body-centered cubic elemental tantalum, at p = 5 GPa
functional: PBE
volume: 17.8 Å³ per atom
observed: Ta (Im-3m) at ambient pressure: volume = 18.06 Å³/atom (diffraction)